DFT results

Compound  Space group  observed  Theory  Calculated energy gap [eV]
Sr(H2SO4)(HSO4)2  P-1  -  HSE06  8.1
2H-MoTe2  P63/mmc  band gap = 0.88 eV (2H, 300 K, infrared measurement at ambient conditions)  HSE06  1.2
AsIrZr  Imm2  -  HSE06  0.0
Br4Cl2K2Th  C2/m  -  HSE06  5.4